Computed values

magnesium dibromide (P-3m1, #164) by PBEsol -> enthalpy of formation -1.51 eV atom⁻¹ [measured: formation enthalpy = -524.2 kJ/mol, or -1.811 eV/atom (powder, 298 K, solution calorimetry)]
chromium germanium carbide MAX phase (P6_3/mmc, #194) by B3LYP -> enthalpy of formation 0.11 eV atom⁻¹
monoclinic nickel tungsten oxide by BEEF-vdW -> enthalpy of formation -1.69 eV atom⁻¹ [measured: formation enthalpy = -1128.4 kJ/mol (298 K)]
CsPbI2Br (Pnma, #62) by HSEsol -> enthalpy of formation -1.21 eV atom⁻¹
Sr2ZnSn2OS6 (P-42_1m, #113) by B3LYP -> enthalpy of formation -1.39 eV atom⁻¹
trimanganese tetroxide (I4_1/amd, #141) by r2SCAN+D3 (remark: D3 may have made this false) -> enthalpy of formation -2.12 eV atom⁻¹ [measured: formation enthalpy = -1380 kJ/mol (298 K)]
δ-AuSn by OFR2 -> enthalpy of formation -0.17 eV atom⁻¹ [measured: formation enthalpy = -31 kJ/mol, or -0.16 eV/atom (nickel arsenide structure)]
wurtzite-stannite Cu2MgSiS4 by OFR2 -> enthalpy of formation -0.75 eV atom⁻¹
Ba5In4Te4S7 (Imm2, #44) by rev-vdW-DF2 -> enthalpy of formation -1.37 eV atom⁻¹
TbFeO3 (Pnma) by HSE06 -> enthalpy of formation -2.76 eV atom⁻¹ [measured: formation enthalpy = -1372 kJ/mol (298.15 K, solid-state electrochemical cells and DSC)]
EuBiW2O9 (Pnma) by r2SCAN+rVV10 -> enthalpy of formation -2.41 eV atom⁻¹
xenotime yttrium(III) phosphate by r2SCAN0 -> enthalpy of formation -3.38 eV atom⁻¹